CoNiGeSi (P21), +1.2% uniaxial strain along [010]; DFT-LDA; volume: 11.2 Å³/atom
AuBiBr6Cs2 (P4/mmm, #123); DFT (PBEsol); volume: 35.8 Å³/atom
GaN2Sc (P4/mmm, #123); HSE06 hybrid DFT; theoretical band gap: 0.67 eV
Ca2O5Te (C2/c, #15); SevenNet-0 (machine-learned potential); formation energy: -2.18 eV/atom
Pt4Si4TiZr3 (Pm, #6), under biaxial strain of +2% in the (001) plane; r2SCAN meta-GGA; theoretical band gap: 0.00 eV
K3Cu3As2 (R-3m), -3% biaxial strain in the (0001) plane; HSEsol; theoretical smallest direct gap: 1.926 eV
AsGa3P2 (P3m1, #156), +0.75% [0001] uniaxial strain; PET-OMat-S (machine-learned potential); volume: 21.9 Å³/atom
GeSi7 (Pm, #6), -2.4% [001] uniaxial strain; r2SCAN meta-GGA; theoretical smallest direct gap: 0.238 eV
C7GeSi6 (R3m, #160), +1% [11-20] uniaxial strain; AM05; mean electron effective mass: 0.41 m_e
CoNi3Si8 (Pmmm, #47), ε = +3.6% along [001], all other strain components zero; DFT (PBEsol); energy relative to the unstrained cell: 13.02 meV/atom; uniaxial stress, positive in tension: 8.736 GPa
t-hafnia, +1.5% [100] uniaxial strain; PET-OMAD-S (machine-learned potential); lowest optical phonon at the zone centre (negative if imaginary): 26.07 cm⁻¹
Cu2IrNi2 (R-3m, #166); DFT (PBEsol); density of states within about 0.2 eV of the Fermi level: 1.038 states/eV per atom
W3MoSe8 (Imm2), +0.5% biaxial strain in the (001) plane; PBE+D3(BJ); hole mass (harmonic mean over directions): 0.879 m_e; energy relative to the unstrained cell: 0.349 meV/atom; mean in-plane stress, positive in tension: 0.669 GPa
Sr2ScNbO6 (I4/m); LAK (remark: doubtful); hole mass (harmonic mean over directions): 2.111 m_e
BiSbTe3 (Cm, #8); PBE+D3(BJ); density: 7.264 g/cm³; mean distance to the nearest neighbour: 3.062 Å
BBe2F2KO3 (R32, #155); PET-OMat-S (machine-learned potential); volume: 12.5 Å³/atom; vs observed: volume = 11.78 Å³/atom (diffraction)
Ge2SbScTe5 (P3m1, #156); rVV10; hole mass (harmonic mean over directions): 0.157 m_e; shear modulus (Hill average): 21.66 GPa; Young's modulus (Hill average): 55.36 GPa; elastic constant C11: 77.29 GPa; elastic constant C12: 22.45 GPa
LuO7ScSi2 (C2, #5); r2SCAN meta-GGA (remark: doubtful: it includes the strain energy of another functional's geometry); formation energy: -3.54 eV/atom
PtRuGeSi (Pmc21); SevenNet-0 (machine-learned potential) (remark: without LO-TO splitting); highest zone-center phonon frequency: 328 cm-1
B2 ruthenium aluminide (Pm-3m, #221); DFT (PBEsol); volume: 13.2 Å³/atom; vs observed: volume = 13.39 Å³/atom (diffraction)
Zn7SnS4Se4 (Cmmm); DFT (PBEsol); density of states within about 0.4 eV of the Fermi level: 0.097 states/eV per atom
GeO6Si2 (C2, #5); MACE-MPA-0+D3(BJ) (machine-learned potential); volume: 13.0 Å³/atom
AuCuSn8 (C222), +1% uniaxial strain along [010]; DFT (PBE) (remark: doubtful: the k-mesh, or the interpolation on it, may be too coarse); mean transverse strain: -0.451 %
Hf3Nb5N8 (Pmm2); PET-OMat-S (machine-learned potential); formation energy: -1.34 eV/atom